rocksalt scandium monosulphide / DFT (r2SCAN) / calculated bandgap energy: 0.00 eV [measured: band gap 0 eV (a metal, no gap)]
ZnCu$_{6}$Pt (space group #187), substitutional Cd on the Cu site (site 1 of 2), 1 out of 18 / DFT (r2SCAN) / average DOS within approximately ±0.4 eV of the Fermi level: 0.335 states/eV per atom
Al$_{3}$Ru$_{2}$ (space group #139), substitutional Ga on the Ru site, 1 out of 18 / hybrid DFT (HSE06) / average DOS within approximately ±0.4 eV of the Fermi level: 0.177 states/eV per atom
Hf3PTe3 (space group P21/m), (010) surface, 9.6 Å film / DFT (r2SCAN) / calculated bandgap energy: 0.00 eV
M-gadolinium orthoniobate (010), thickness t = 11.0 Å / DFT (PBEsol) / average distance from each atom to its closest neighbor: 1.931 angstrom / separation of the film's two opposite outermost atomic planes: 10.17 angstrom / minimum distance between any two atoms: 1.831 angstrom
Rh8Co (space group I4/mmm), (001) surface, 3.7 Å film / DFT (r2SCAN) (remark: not the ground state) / calculated bandgap energy: 0.00 eV
ZnKP (space group #194), substitutional Ge on the P site, 1 out of 8 / DFT (r2SCAN) (remark: doubtful: the moment doesn't fit the electron count, so bands are partly filled on this k-mesh) / total spin magnetic moment of the cell: 0.556 Bohr magnetons / highest spin moment of any atom: 0.117 Bohr magnetons
InCoLa$_{2}$ (space group #63) / vdW-DF2 / average DOS within approximately ±0.4 eV of the Fermi level: 0.804 states/eV per atom
GaBeSiN$_{3}$ (space group #9) / DFT (PBEsol) / formation energy from the elements: -1.08 eV per atom
K2NaGaI4 (space group P2/m), Se substituting for I (next to 2 Ga, 3 K and 1 Na), 25% Se / DFT (PBEsol) (remark: doubtful) / calculated largest E$_{g}$ near the Fermi energy: 0.205 eV
CuAuY$_{2}$Si$_{2}$ (space group #187), substitutional Pt on the Cu site, 1 out of 4 / SOGGA / average DOS within approximately ±0.4 eV of the Fermi level: 0.443 states/eV per atom
NiFe$_{7}$ (space group #166) / DFT (r2SCAN) / average DOS within approximately ±0.4 eV of the Fermi level: 0.547 states/eV per atom / near-E$_{F}$ spin polarization: -46.87 % / highest spin moment of any atom: 2.819 Bohr magnetons
VNb$_{5}$ (100) (space group #12), thickness t = 19.4 Å / r²SCAN+SOC / vacuum work function: 3.69 eV
W3Si5C8 (space group Pm), Ge substituting for C (site 7 of 8), 1 in 16 / hybrid DFT (HSE06) / average DOS within approximately ±0.4 eV of the Fermi level: 0.212 states/eV per atom
AlWO$_{4}$ (space group #12), substitutional Ge on the Al site, 1 out of 6 / DFT (LDA) (remark: doubtful: it includes the strain energy of another functional's geometry) / ΔE$_{sub}$: 4.72 eV
BiYO$_{4}$ (010) (space group #15), thickness t = 11.0 Å / hybrid DFT (HSE06) / E$_{vac}$ − E$_{VBM}$: 8.20 eV
Al$_{2}$Pd (space group #225), substitutional In on the Al site, 1 out of 32 / DFT (r2SCAN) / unit cell dimension a: 5.919 angstrom / average distance from the dopant site to its 4 nearest neighbors: 2.668 angstrom / relative change in volume per atom: 0.878 %
TiRhAl5 (space group P4/mmm) / rVV10 / average DOS within approximately ±0.4 eV of the Fermi level: 0.403 states/eV per atom
PtNi2Cu3 (space group Cm), (010) surface, 3.9 Å film / MACE-MPA-0 (machine-learned potential) / specific surface energy: 1.78 J/m2
indium sulphide (010) (space group #70), thickness t = 5.4 Å / hybrid DFT (HSE06) / calculated bandgap energy: 3.28 eV [measured: bulk In2S3 (beta, tetragonal, I41/amd): band gap 2.0 eV (single crystal, optical absorption)]
Al$_{10}$Mn$_{3}$ (space group #194), substitutional As on the Al site (12-fold site), 1 out of 20 / vdW-DF2 / average DOS within approximately ±0.4 eV of the Fermi level: 0.592 states/eV per atom / total spin magnetic moment of the cell: 0.002 Bohr magnetons / highest spin moment of any atom: 0.000 Bohr magnetons
AuCaP (space group #194) / r²SCAN0 / calculated largest E$_{g}$ near the Fermi energy: 0.435 eV / calculated energy gap between occupied and unoccupied states: 0.435 eV
Ti$_{3}$Zr$_{4}$N$_{7}$ (space group #2), neutral Ti antisite on the Zr site (site 1 of 2), 28-site supercell, all Δμ = 0 relative to the elemental phases / optB88-vdW (remark: doubtful: it includes the strain energy of another functional's geometry) / ΔE$_{f}$: 0.08 eV
GaIn$_{4}$As$_{3}$N$_{2}$ (space group #12) / SCAN+rVV10 / average DOS within approximately ±0.4 eV of the Fermi level: 0.327 states/eV per atom
Ir2RhCo4Ni (space group P4/mmm), neutral Rh-on-Ir antisite (next to 8 Co and 4 Ni), 32-atom cell, from the pure elements / MACE-MPA-0 (machine-learned potential) / ΔE$_{f}$: 0.06 eV
KLuW (space group #15), neutral K interstitial, 24-site supercell, all Δμ = 0 relative to the elemental phases / AM05 (remark: doubtful: it includes the strain energy of another functional's geometry) / ΔE$_{f}$: 2.27 eV
In4Bi3SbO8 (space group R-3m) / SevenNet-0 (machine-learned potential) / V/N: 17.2 Å^3/atom
chalcopyrite CdSiSb$_{2}$ (110), thickness t = 6.7 Å / HISS / electron affinity (EA): 4.66 eV
WTaS$_{3}$Te, freestanding sheet / DFT (PBEsol) / average DOS within approximately ±0.4 eV of the Fermi level: 0.502 states/eV per atom
Ga$_{5}$IrZr (space group #123), substitutional Hf on the Zr site, 1 out of 4 / DFT (r2SCAN) / average DOS within approximately ±0.4 eV of the Fermi level: 0.341 states/eV per atom
delafossite copper(I) gallium oxide, substitutional Zr on the Cu site, x_Zr = 14.3% / M06 / total spin magnetic moment of the cell: 1 Bohr magnetons
Cd$_{8}$S$_{4}$SeTe$_{3}$ (space group #1), neutral Se antisite on the S site (site 3 of 4), 32-site supercell, all Δμ = 0 relative to the elemental phases / DFT (PBEsol) / ΔE$_{f}$: 0.07 eV